Calculated properties

compound & space group & system & theory & remark & result & measured \\
\hline
stannite Cu₂HgSiTe₄ & I-42m & uniaxially strained by +0.8% along [100] & DFT-r2SCAN & - & lattice constant c 11.80 Å; density 6.405 g/cm³; mean distance to the nearest neighbour 2.598 Å; shortest distance from Cu to its first shell of neighbours 2.573 Å; longest distance from Cu to its first shell of neighbours 2.575 Å; mean transverse strain -0.285 % & unstrained Cu2HgSiTe4 (tetragonal, I-42m): a = 6.092, c = 11.831 Å, density 6.5416 g/cm³ (calculated from X-ray cell) \\
Ga4BAs5 & R3m & +0.5% uniaxial strain along [11-20] & DFT-r2SCAN & - & lattice constant c 47.83 Å; density 5.250 g/cm³; mean distance to the nearest neighbour 2.334 Å; shortest distance from Ga to its first shell of neighbours 2.411 Å; longest distance from Ga to its first shell of neighbours 2.451 Å; mean transverse strain -0.109 % & - \\
wurtzite GaP & P63mc & +1.2% biaxial strain in the (10-10) plane & DFT-r2SCAN & - & lattice constant c 6.412 Å; density 4.060 g/cm³; mean distance to the nearest neighbour 2.361 Å; shortest distance from P to its first shell of neighbours 2.361 Å; longest distance from P to its first shell of neighbours 2.390 Å; strain normal to the (10-10) plane -0.584 % & GaP (P63mc): a = 3.839, c = 6.34 Å (nanostructure, powder X-ray diffraction); unstrained GaP (cubic -43m, F-43m): density 4130 kg/m³, or 4.13 g/cm³ \\
Ru₃Zn & P-6m2 & (10-10) in-plane biaxial strain of +2% & DFT-r2SCAN & - & lattice constant c 8.687 Å; density 10.95 g/cm³; mean distance to the nearest neighbour 2.631 Å; shortest distance from Zn to its first shell of neighbours 2.705 Å; longest distance from Zn to its first shell of neighbours 2.768 Å; strain normal to the (10-10) plane -1.127 % & - \\
KNaS₂O₅ & P2₁/m & - & DFT-PBEsol & doubtful & lattice constant c 9.017 Å & - \\
DyIrSi₃ & I4mm & uniaxially strained by +1% along [100] & DFT-PBEsol & - & lattice constant c 9.766 Å; density 8.651 g/cm³; mean distance to the nearest neighbour 2.477 Å; shortest distance from Ir to its first shell of neighbours 2.318 Å; longest distance from Ir to its first shell of neighbours 2.357 Å; mean transverse strain -0.257 % & - \\
Mn₄Fe₃Ni & P4/mmm & - & DFT-r2SCAN & doubtful: the cells may be in different spin or electronic states, so their differences needn't come from the stated change & lattice constant c 12.15 Å; mean distance from the Fe site to its 8 nearest neighbours 2.524 Å & - \\
NiCuC4N4 & Cmcm & - & r²SCAN+D3(BJ) & doubtful: two programs disagree under rVV10 & lattice constant c 6.041 Å & c = 6.18 Å (295 K, powder X-ray diffraction, on the paper's own axes) \\